Simulation summary

skutterudite LaRu₄As₁₂ by r2SCAN meta-GGA -> theoretical density 7.67 g/cc, decomposition energy ΔEd (compound minus competing phases) -20 meV atom⁻¹, cohesive energy (E_coh) 4.30 eV atom⁻¹, N(EF) 0.40 per eV per atom
iron(III) vanadate (FeVO₄) [C2/m] by r2SCAN+U -> calculated band-gap energy 2.3 eV; vs experimental value: FeVO4 (phase I, P-1): band gap = 2.1 eV
PuIrGe₂ [Immm] by r2SCAN meta-GGA -> net spin moment 0.0 Bohr magnetons per atom
Pt₃Cd₂ [P4/m] by r2SCAN meta-GGA -> heat of formation -0.3 eV atom⁻¹
VCuAl₂ [P4/mmm] by r2SCAN meta-GGA -> theoretical density 5.17 g/cc, decomposition energy ΔEd (compound minus competing phases) 60 meV atom⁻¹, cohesive energy (E_coh) 4.18 eV atom⁻¹, N(EF) 0.35 per eV per atom
ZnCr2O4 [Fd-3m], species: O2 by r2SCAN meta-GGA -> decomposition energy per O₂ released 7.54 eV per molecule, first-step weight loss due to O₂ release 6.9 %
Dy2HfO5 [P-1] by r2SCAN meta-GGA -> theoretical density 9.01 g/cc, decomposition energy ΔEd (compound minus competing phases) 14 meV atom⁻¹
Y₄RhAg [F-43m] by r2SCAN+rVV10 -> theoretical density 6.21 g/cc, decomposition energy ΔEd (compound minus competing phases) 0 meV atom⁻¹, cohesive energy (E_coh) 4.83 eV atom⁻¹, N(EF) 0.82 per eV per atom
hexagonal Laves phase HoOs₂ by r2SCAN meta-GGA -> heat of formation -0.4 eV atom⁻¹
ErSiH [Cmcm] by r2SCAN meta-GGA -> heat of formation -0.8 eV atom⁻¹
SrYF₅ [C2/c] by r2SCAN meta-GGA -> net spin moment 0.0 Bohr magnetons per atom
ZrWSi [Pnma], (001) slab by DFT (PBEsol) -> surface energy per unit area 2.7 J m⁻²
rock-salt indium(III) nitride by r2SCANh -> cell volume per atom 12 Å³/atom; vs experimental value: InN (P63mc): volume = 15.39 Å³/atom (diffraction)
NiIrSi [Pnma], (100) surface, no spin by r2SCAN meta-GGA -> electron work function 4.9 eV
CuCrZrS₄ [Imma] by r2SCAN meta-GGA -> net spin moment 0.0 Bohr magnetons per atom
(XeF₂)(IF₅) [I4/m], (211) slab by r2SCAN+rVV10 -> surface energy per unit area 0.2 J m⁻²
Ba₂InRuO₆ [P-3m1] by r2SCAN meta-GGA -> cell volume per atom 14 Å³/atom; vs experimental value: volume = 14.34 Å³/atom (diffraction)
Ba5Ti2N6 [P-1] by HSE06 hybrid DFT -> calculated smallest valence-to-conduction band separation at the same k-point 2.49 eV, calculated band gap with SOC 2.41 eV, theoretical density 5.54 g/cc, decomposition energy ΔEd (compound minus competing phases) -38 meV atom⁻¹
ZnSb2O6 [P42/mnm], (100) surface by r2SCAN meta-GGA -> surface energy per unit area 1.3 J m⁻²
La₂Zn₃Ga₅ [P-4m2] by r2SCAN meta-GGA -> bulk modulus 79 GPa
HfHg₇As₁₆ [P1] by r2SCAN+rVV10 -> G 11 GPa, modulus of elasticity in tension 31 GPa
Cu₄Al₃ [R-3] by r2SCAN meta-GGA -> heat of formation -0.2 eV atom⁻¹
Cd₁₅Be₈RuO₂₄ [P1] by HSE06 hybrid DFT -> calculated band-gap energy 0.8 eV
Ta₄GaSi [P4/mcc], (112) slab by r2SCAN meta-GGA -> electron work function 4.1 eV